- LaGaTe3 (space group P3m1): MACE-MPA-0+D3(BJ) (machine-learned potential) (remark: doubtful: it relaxed to a cell whose proportions differ from the given one's by over 8%) volume 34 Å³/atom
- La2MgO4 (space group I4/mmm), +1.6% uniaxial strain along [110]: DFT (PBE) calculated band gap 2.5 eV
- Mo2WTa2 (space group C2/m), +1.5% biaxial strain in the (001) plane: DFT (PBE) density of states within about 0.2 eV of the Fermi level 0.498 states/eV per atom
- ZrS2 (space group Fm-3m): DFT (PBEsol) (remark: without LO-TO splitting) highest zone-center phonon 270 cm-1 [experiment: ZrS2 (1T trigonal, P-3m1): highest zone-centre phonon = 334 cm⁻¹ (300 K, micro-Raman spectroscopy)]
- SnTeO5 (space group Amm2): DFT (PBEsol) volume 14 Å³/atom
- Mn2BeGeO4 (space group C222_1): PBE+U formation energy -2.0 eV/atom
- In3GaSe4 (space group Cmmm): MACE-MPA-0 (machine-learned potential) lowest optical phonon at the zone centre (negative if imaginary) 44.66 cm⁻¹
- AgAlSeS (space group I212121), -3% biaxial strain in the (001) plane, other dimensions held: hybrid DFT (HSE06) calculated band gap 2.9 eV